With r²SCAN+rVV10, we obtain for CoNi4 [I4/m] a calculated band gap Eg of 0.00 eV.

With hybrid DFT (HSE06), we obtain for the BiCuSr (112̄0) surface [P6₃/mmc] (film 4.6 angstroms in thickness) a calculated band gap Eg of 1.36 eV.

With N12-SX, we obtain for the CdNa₂STe (112̄0) surface [P3m1] (film 6.8 angstroms in thickness) a calculated band gap Eg of 2.54 eV.

With DFT (PBEsol), we obtain for the (10-10) surface of Y2PtAs2 [P63mc] (14.7 Å film) a calculated band gap Eg of 0.00 eV.

As measured, bulk RuTiP (C22 (Fe2P type), P-62m) has a band gap of 0 eV (a metal, no gap). With hybrid DFT (HSE06), we obtain for the RuTiP (101̄0) surface [P6̄2m] (film 16.1 angstroms in thickness) a calculated band gap Eg of 0.00 eV.

With hybrid DFT (HSE06), we obtain for the Al₂Cu₄Sr₃ (110) surface [C2/m] (film 16.0 angstroms in thickness) a calculated band gap Eg of 0.00 eV.

With hybrid DFT (HSE06), we obtain for Sc5As3Se3 [Pmm2] a calculated band gap Eg of 2.00 eV.

Calculations on SnTiPb₂O₆ [I4mm] with hybrid DFT (HSE06) yield a calculated band gap Eg of 3.58 eV.

Calculations on a sheet of Ti2Sn3Se10 [C2/m] (2 layers) with MS1 yield a calculated band gap Eg of 0.00 eV.

Calculations on NiInSn [F-43m] with DFT (r2SCAN) yield a calculated band gap Eg of 0.00 eV.

Experimentally, bulk HfS2 (CdI2-type layered hexagonal, P-3m1) has a band gap of 2.01 eV (single crystal, 300 K, optical absorption). With HSE12, we obtain for a 2D sheet of hafnium disulfide [R3̄m] (layer count 1) a calculated band gap Eg of 2.42 eV.

Calculations on the (100) surface of NaAuO2 [Cmcm] (3.6 Å film) with DFT (r2SCAN) yield a calculated band gap Eg of 2.01 eV.

When bulk Mo2C (Pbcn) is measured, the band gap is 0 eV (a metal, no gap). With HISS, we obtain for the orthorhombic dimolybdenum carbide (110) surface (film 7.4 angstroms in thickness) a calculated band gap Eg of 0.00 eV.

In experiments on TiSi2 (Cmcm), the band gap is 0 eV (C49, metallic, no gap). With HSE12s, we obtain for C49 titanium disilicide [Cmcm] a calculated band gap Eg of 0.00 eV.

With hybrid DFT (HSE06), we obtain for a (100) film of BaPtAuBi2 (about 10 Å thick (on the ordered crystal's own axes), with Sb for the outermost Bi) a calculated band gap Eg of 0.00 eV.

With DFT (PBEsol), we obtain for the YLaO₂Te (100) surface [I4mm] (film 6.0 angstroms in thickness) a calculated band gap Eg of 0.00 eV.

With DFT (r2SCAN), we obtain for Cu₂CdO₃ [Pmmn] a calculated band gap Eg of 0.00 eV.

Calculations on MnSc₆As₂ [P6̄2m] with HISS yield a calculated band gap Eg of 0.00 eV.

Calculations on ZnZr₃N [Cmcm] with hybrid DFT (HSE06) yield a calculated band gap Eg of 0.00 eV.

Calculations on the AlInTe₃ (010) surface [P2₁/c] (film 16.2 angstroms in thickness) with TASK (remark: doubtful: the cells may differ in a second way, such as a distortion that only some of them made, so their differences needn't come from the stated change) yield a calculated band gap Eg of 1.59 eV.

Calculations on the Ag₃Zr₂ (110) surface [I4/mmm] (film 7.1 angstroms in thickness) with DFT (PBEsol) yield a calculated band gap Eg of 0.00 eV.

Calculations on RbClF6 [R-3] with DFT (LDA) yield a calculated band gap Eg of 3.42 eV.

With DFT (r2SCAN), we obtain for the HgTl₂SiTe₄ (001) surface [I4̄2m] (film 10.5 angstroms in thickness) a calculated band gap Eg of 0.00 eV.

Calculations on the AgPd₅Sc₄ (110) surface [P4/mmm] (film 9.3 angstroms in thickness) with hybrid DFT (HSE06) yield a calculated band gap Eg of 0.00 eV.